Computed values

| crystal | symmetry | system | theory | remark | result | experimental value |
|---|---|---|---|---|---|---|
| SrBa2Te3 | P-3m1 | - | LDA (VWN) | - | mean electron mass 0.37 electron masses | - |
| Nb2PtNi3 | Pmm2 | - | r2SCAN meta-GGA | - | density 11.28 g/cm³; mean distance to the nearest neighbour 2.579 Å; lattice constant a 2.799 Å; lattice constant b 3.617 Å; lattice constant c 8.098 Å; mean distance from the Ni site to its 12 nearest neighbours 2.668 Å | - |
| TiMo4Al | C2/m | - | EAM (force field) | - | lowest optical phonon at the zone centre (negative if imaginary) 134.4 cm⁻¹ | - |
| WVSSe2Te | P3m1 | - | r2SCAN+rVV10 | - | net moment 0.17 μB per atom | - |
| SrTaNO2 | Pmc2_1 | uniaxially strained by +1% along [010] | HSE06 hybrid DFT | - | longest distance from Ta to its first shell of neighbours 2.260 Å; mean transverse strain -0.209 % | - |
| Mg5Se4Te | I4/mmm | - | r2SCAN meta-GGA | - | energy of formation -1.33 eV per atom | - |
| C4H8N2O4 | C2/m | P = 6 GPa | HSE06+BSE | - | binding energy of the lowest direct exciton 2.362 eV; energy of the lowest bright exciton 3.919 eV | - |
| La6GdSe8 | Fm-3m | - | DFT (PBEsol) | without LO-TO splitting | top optical phonon 188 cm⁻¹ | - |
| PdNiSn4 | P4/mmm | uniaxially strained by +1.5% along [001] | BLYP | - | density of states within about 0.2 eV of the Fermi level 0.499 states/eV per atom; energy relative to the unstrained cell 1.356 meV/atom; uniaxial stress, positive in tension 1.015 GPa | - |
| TaNbPd4 | Cmmm | +2% (001) biaxial strain | DFT-LDA | - | density of states within about 0.2 eV of the Fermi level 0.664 states/eV per atom | - |
| Hf2CoNiSi2Ge2 | P1 | P1 ordering, 38% unlike pairs | HSE06 hybrid DFT | - | computed band gap 0.00 eV | - |
| PtCu5 | P2/m | - | r2SCAN meta-GGA | without LO-TO splitting | top optical phonon 261 cm⁻¹ | - |
| Re3Ir | Pm-3m | - | DFT (PBEsol) | - | volume 14.4 Å³ per atom | - |
| CsCl-type MnRh | - | parallel spins | r2SCAN meta-GGA | - | computed band gap 0.00 eV | - |
| LiGa2PSe2 | I-4m2 | - | HSE06 hybrid DFT | - | computed band gap 2.36 eV | - |
| AgHoO2 | R-3m | - | r2SCAN-L | not the ground state | net moment 1.00 μB per atom | - |
| Pt3Pb3Se5Te | P3m1 | - | HSE06 hybrid DFT | - | computed band gap 0.00 eV | - |
| Sn2Pb3Se3Te2 | R-3m | - | PET-OMat-S (machine-learned potential) | - | energy of formation -0.44 eV per atom | - |
| CaY2O4 | Fd-3m | - | AM05 | - | volume 15.7 Å³ per atom | - |
| ZnSnBi2 | Fm-3m | - | DFT (PBEsol) | - | volume 26.2 Å³ per atom | - |
| CsIrS2 | R3m | - | HSE06 hybrid DFT | - | lowest optical phonon at the zone centre (negative if imaginary) 64.15 cm⁻¹ | - |
| dimorphite (tetraarsenic trisulfide) | - | -1% (001) biaxial strain | HSE06+D3 | doubtful: the cell may not be fully relaxed | lattice constant c 10.63 Å; density 3.309 g/cm³; strain normal to the (001) plane 0.531 % | As4S3 (Pnma): a = 9.12, b = 7.99, c = 10.1 Å (diffraction, on the paper's own axes); unstrained As4S3 (dimorphite, Pnma): density 3.58 g/cm³ |
| Mg2ZnAl | Amm2 | - | HSE06 hybrid DFT | - | density of states within about 0.2 eV of the Fermi level 0.293 states/eV per atom; mean Fermi velocity 11.50 10⁵ m/s | - |
| C14H12O8S4 | P-1 | - | DD-r2SCANH | - | computed smallest direct gap 2.774 eV | - |
| SiGeO4 | I-4 | - | DFT (PBEsol) | doubtful: two programs disagree under PBEsol | Poisson's ratio (Hill average) 0.176 | - |
| Y2Cu4Sb5 | I4/mmm | - | PET-OMAD-S (machine-learned potential) | - | bulk modulus 79 GPa | - |
| C7H7BrN2S | P-1 | P = 2 GPa | PET-OMAD-S+D3(BJ) (machine-learned potential) | - | volume 9.9 Å³ per atom | C7H7BrN2S (P-1) at ambient pressure: volume 11.90 Å³/atom (100 K, diffraction) |
| C20H16Br2 | P-1 | +1.6% (001) biaxial strain | HSE06+D3 | - | computed smallest direct gap 4.390 eV; energy relative to the unstrained cell 0.026 meV/atom; mean in-plane stress, positive in tension 0.270 GPa | - |
| Ga2AlAsSe3 | Cm | - | LAK | - | mean electron mass 0.16 electron masses | - |
| Pt5CdSi | P4/mmm | - | LDA+SOC | - | computed band gap 0.00 eV | - |
| SrCa3Cu4 | P3m1 | +2% uniaxial strain along [1-100] | r2SCAN meta-GGA | - | density of states within about 0.2 eV of the Fermi level 0.519 states/eV per atom; energy relative to the unstrained cell 1.872 meV/atom; uniaxial stress, positive in tension 1.048 GPa | - |
| C3H3BrO2 | Cmc2_1 | P = 2 GPa | rVV10 | - | volume 10.6 Å³ per atom | C3H3BrO2 (Cmc21) at ambient pressure: volume 12.01 Å³/atom (100 K, diffraction) |